Calculated properties

Calculations on a neutral indium vacancy (V_In) in In2AlAs3 (I-4m2) (cell size N_atoms = 30) with DFT-PBEsol yield a calculated maximum gap around the Fermi energy of 0.304 eV and a calculated gap between the highest occupied and lowest unoccupied levels of 0.000 eV. With DFT-PBEsol, we obtain for wolframite InTaO4 a calculated maximum gap around the Fermi energy of 3.627 eV and a calculated gap between the highest occupied and lowest unoccupied levels of 3.627 eV. With DFT-HSE06, we obtain for NiO (R-3m) a calculated maximum gap around the Fermi energy of 4.529 eV, a calculated gap between the highest occupied and lowest unoccupied levels of 4.529 eV and a highest spin magnetic moment among all atomic sites of 1.644 μ_B. In experiments on NiO (R-3m), the band gap is 4.0 eV (powder, O K-edge x-ray emission and absorption) and the ordered moment is 2 μB (rhombohedral, for Ni, neutron diffraction). With HSE03, we obtain for Hf2Sn2S7Te (Cm) a calculated maximum gap around the Fermi energy of 0.384 eV and a calculated gap between the highest occupied and lowest unoccupied levels of 0.384 eV. With DFT-PBE, we obtain for Mg2PCl (R3m) (under +1.2% of biaxial strain in the (0001) plane (on the ordered crystal's own axes)) a calculated maximum gap around the Fermi energy of 0.287 eV and a calculated gap between the highest occupied and lowest unoccupied levels of 0.287 eV. Calculations on ordered Hf0.5Zr0.5O2 (P-4m2) (ε_biaxial = -1%, strain plane (001)) with HSE06@PBE yield a calculated maximum gap around the Fermi energy of 6.353 eV and a calculated gap between the highest occupied and lowest unoccupied levels of 6.353 eV. Calculations on ordered AlP0.2As0.8 (Cm) with DFT-HSE06 yield a calculated maximum gap around the Fermi energy of 2.109 eV and a calculated gap between the highest occupied and lowest unoccupied levels of 2.109 eV. With DFT-HSE06, we obtain for CdZnO2 (P3m1) a calculated maximum gap around the Fermi energy of 0.975 eV and a calculated gap between the highest occupied and lowest unoccupied levels of 0.975 eV. Calculations on a neutral oxygen vacancy (V_O) (6-fold site) in Ba2PbTiO6 (P4mm) (cell size N_atoms = 40) with DFT-r2SCAN yield a calculated maximum gap around the Fermi energy of 1.490 eV and a calculated gap between the highest occupied and lowest unoccupied levels of 1.490 eV. With PBE+D3(BJ), we obtain for a chlorine-on-sulfur substitution (Cl_S) (site 2 of 3) in SnSSe (P3m1) (1/12 substitution) a calculated maximum gap around the Fermi energy of 0.316 eV and a calculated gap between the highest occupied and lowest unoccupied levels of 0.000 eV. Experimentally, SnSSe (alloy, P-3m1) has a band gap of 1.59 eV (nanostructure, diffuse reflectance). Calculations on Hg2ZnTe3 (C2) (under -2% of biaxial strain in the (100) plane (on the ordered crystal's own axes)) with DFT-HSE06 yield a calculated maximum gap around the Fermi energy of 0.881 eV and a calculated gap between the highest occupied and lowest unoccupied levels of 0.881 eV. Calculations on an antimony-on-silicon substitution (Sb_Si) (next to 3 Ge and 1 Si) in ordered Si0.625Ge0.375 (P-43m) (dopant: Sb, 20%) with LAK yield a calculated maximum gap around the Fermi energy of 0.504 eV and a calculated gap between the highest occupied and lowest unoccupied levels of 0.000 eV. Calculations on AlB5N6 (Cm) with HSE06@PBE yield a calculated maximum gap around the Fermi energy of 6.030 eV and a calculated gap between the highest occupied and lowest unoccupied levels of 6.030 eV. Calculations on a neutral Te vacancy (site 1 of 3) in WMoSeTe3 (P3m1) (24-atom cell) with HSE06@PBE (remark: doubtful) yield a calculated maximum gap around the Fermi energy of 0.635 eV. Calculations on P substituting for Sb (site 3 of 6) in InAlSb2 (P3m1) (1 in 18) with HSE06@PBE yield a calculated maximum gap around the Fermi energy of 0.966 eV and a calculated gap between the highest occupied and lowest unoccupied levels of 0.966 eV. With DFT-PBEsol, we obtain for a gallium-on-zinc substitution (Ga_Zn) (site 3 of 4) in MgZn2O3 (Cm) (dopant: Ga, 12.5%) a calculated maximum gap around the Fermi energy of 1.193 eV and a calculated gap between the highest occupied and lowest unoccupied levels of 0.000 eV. Measurements on MgZn2O3 (alloy, P63mc) find a band gap of 3.99 eV (film, optical transmission). With DFT-r2SCAN, we obtain for ordered Cr2S1.5Se1.5 (R3) a calculated maximum gap around the Fermi energy of 0.401 eV and a calculated gap between the highest occupied and lowest unoccupied levels of 0.401 eV. With HSEsol, we obtain for a neutral hafnium antisite on the zirconium site (Hf_Zr) in HfTiZr2O8 (I-42m) (cell size N_atoms = 48) a calculated maximum gap around the Fermi energy of 5.062 eV and a calculated gap between the highest occupied and lowest unoccupied levels of 5.062 eV. With HSEsol, we obtain for a titanium-on-tungsten substitution (Ti_W) in WMoSe2Te2 (P3m1) (1/4 substitution) (remark: doubtful: the moment doesn't fit the electron count, so bands are partly filled on this k-mesh) a calculated maximum gap around the Fermi energy of 0.291 eV, a calculated gap between the highest occupied and lowest unoccupied levels of 0.000 eV, a total spin magnetic moment of the cell of 1.5 μ_B and a highest spin magnetic moment among all atomic sites of 0.330 μ_B. With DFT-r2SCAN, we obtain for an iodine-on-selenium substitution (I_Se) in ordered MgS0.5Se0.5 (P-4m2) (1/8 substitution) a calculated maximum gap around the Fermi energy of 3.159 eV and a calculated gap between the highest occupied and lowest unoccupied levels of 0.000 eV. Calculations on a niobium-on-titanium substitution (Nb_Ti) in TiO2-II (dopant: Nb, 12.5%) with HSE03 yield a calculated maximum gap around the Fermi energy of 3.572 eV, a calculated gap between the highest occupied and lowest unoccupied levels of 0.000 eV, a total spin magnetic moment of the cell of 0.997 μ_B and a highest spin magnetic moment among all atomic sites of 0.255 μ_B. Experiment gives TiO2 (Pbcn) a band gap of 3.18 eV (powder, nanostructure, valence-loss EELS and UV-VIS diffuse reflectance). Calculations on a neutral Sb-on-Te antisite (next to 4 Bi and 2 Sb) in a sheet of BiSbTe3 (20-atom cell) with DFT-HSE06 (remark: doubtful) yield a calculated maximum gap around the Fermi energy of 0.817 eV, a total spin magnetic moment of the cell of 0.500 μ_B and a highest spin magnetic moment among all atomic sites of 0.084 μ_B. Calculations on a neutral oxygen vacancy (V_O) (next to 1 Hf and 1 Zr) in ordered Hf0.75Zr0.25O2 (I-42m) (cell size N_atoms = 24) with DFT-PBE yield a calculated maximum gap around the Fermi energy of 2.595 eV and a calculated gap between the highest occupied and lowest unoccupied levels of 1.154 eV. With DFT-PBE, we obtain for S substituting for I in γ-CuI (F-43m) (1 in 16) a calculated maximum gap around the Fermi energy of 1.134 eV and a calculated gap between the highest occupied and lowest unoccupied levels of 0.000 eV. In the lab, undoped CuI (γ, F-43m) shows a band gap of 3.1 eV (direct).